Calculated properties

TiSnSSe3, sheet
functional: DFT-PBE
remark: without LO-TO splitting
highest-frequency Γ mode without LO–TO splitting: 332 cm^-1

TiNbRu2 (P4/mmm)
functional: MACE-MPA-0 (machine-learned potential)
remark: without LO-TO splitting
highest-frequency Γ mode without LO–TO splitting: 279 cm^-1

PbSn2Se3 (P-3m1), -1.5% uniaxial strain along [0001]
functional: DFT-PBEsol
lowest zone-centre optic mode frequency (negative when imaginary): 43.20 cm^-1

orthorhombic LiFePO4 (Pnma)
functional: HSE03
remark: not the ground state
maximum site-projected spin moment: 3.709 Bohr magnetons
measured: ordered moment 3.93 μB (olivine, single crystal, for Fe, 10 K, single-crystal neutron diffraction)

trigonal SnSi3O8 (P3), -1.5% biaxial strain in the (0001) plane
functional: rigid-ion Morse (force field)
atomic volume: 18.1 Å3/atom

trigonal MgCdZnSe3 (P3m1)
functional: DFT-PBEsol
formation enthalpy: -0.79 eV per atom

hexagonal MoN (P63/mmc), +2% biaxial strain in the (0001) plane, other dimensions held
functional: DFT (LDA)
average nearest-neighbor distance ⟨d_NN⟩: 2.159 Å
shortest center-to-vertex distance in the Mo coordination polyhedron: 2.144 Å
longest Mo–neighbour distance in the first coordination sphere: 2.203 Å

tetradymite-type Sb2SeTe2, +2% biaxial strain in the (0001) plane
functional: DFT (LDA)
remark: without LO-TO splitting
highest-frequency Γ mode without LO–TO splitting: 173 cm^-1
measured: unstrained Sb2SeTe2 (rhombohedral tetradymite-type, R-3m): highest zone-centre phonon 168 cm⁻¹ (300 K, polarised micro-Raman)

orthorhombic LaTiNO2 (Pmma)
functional: SevenNet-l3i5 (machine-learned potential)
atomic volume: 12.5 Å3/atom

Rb2PtF6 (P-3m1), +1.5% shear strain between [11-20] and [1-100]
functional: DFT-r2SCAN
elastic strain energy: 0.199 meV/atom
shear stress: 0.263 GPa

monoclinic Sn3Pb2Si (Cm)
functional: LAK
calculated band-gap energy: 0.00 eV

rhombohedral Mg4CuO5 (R-3m)
functional: DFT-r2SCAN
remark: doubtful: it includes the strain energy of another functional's geometry
formation enthalpy: -2.45 eV per atom

cubic Sr (Im-3m)
functional: DFT (LDA)
remark: doubtful
directionally averaged bare plasma frequency: 2.728 eV

rhombohedral KTiPCl (R3m)
functional: DFT-PBEsol
formation enthalpy: -1.00 eV per atom

tetragonal Ni3Cu4 (I4/mmm)
functional: MACE-MPA-0 (machine-learned potential)
shear modulus (VRH average): 62.28 GPa
isotropic Young's modulus in the Voigt–Reuss–Hill (VRH) scheme: 164.8 GPa
c11: 271.4 GPa
c12: 56.84 GPa
c13: 133.2 GPa
c33: 209.6 GPa

NiO (P4/nmm)
functional: rev-vdW-DF2
density of states within about 0.4 eV of the Fermi energy: 0.863 states/eV per atom

monoclinic NbWV2O8 (P2/m), +1% uniaxial strain along [100]
functional: DFT-PBE
atomic volume: 11.0 Å3/atom

tetragonal Pb2CuTeO6 (I4/m), +2% biaxial strain in the (001) plane
functional: r²SCAN+rVV10
hole effective mass m_h* harmonically averaged over directions: 1.290 m_e
maximum site-projected spin moment: 0.698 Bohr magnetons
elastic strain energy: 5.976 meV/atom
average in-plane stress (σ_xx + σ_yy)/2 (tensile > 0): 3.634 GPa

orthorhombic Nb2CuAl (Pmmm), +0.5% biaxial strain in the (001) plane
functional: LAK
density of states within about 0.2 eV of the Fermi energy: 0.563 states/eV per atom

tetragonal ZrNbN2 (P4/mmm), +2% uniaxial strain along [001]
functional: DFT-PBEsol
mean ε_trans: -0.292 %

orthorhombic CoGe2 (Cmce)
functional: revTPSS
calculated band-gap energy: 0.00 eV
measured: CoGe2 (phase not stated): band gap 0 eV (metallic, no gap)

orthorhombic In4SbBi3 (Pmma), Pmma order with 25% unlike pairs
functional: PET-OMAD-S (machine-learned potential)
energy per atom referenced to the I4mm atomic arrangement: -1.103 meV/atom

tetragonal RbSn2PCl6 (P4/mmm), +1.2% biaxial strain in the (100) plane
functional: SCAN
density of states within about 0.2 eV of the Fermi energy: 1.420 states/eV per atom

wurtzite GeC (P63mc), started as wurtzite
functional: DFT (LDA)
atomic volume: 11.9 Å3/atom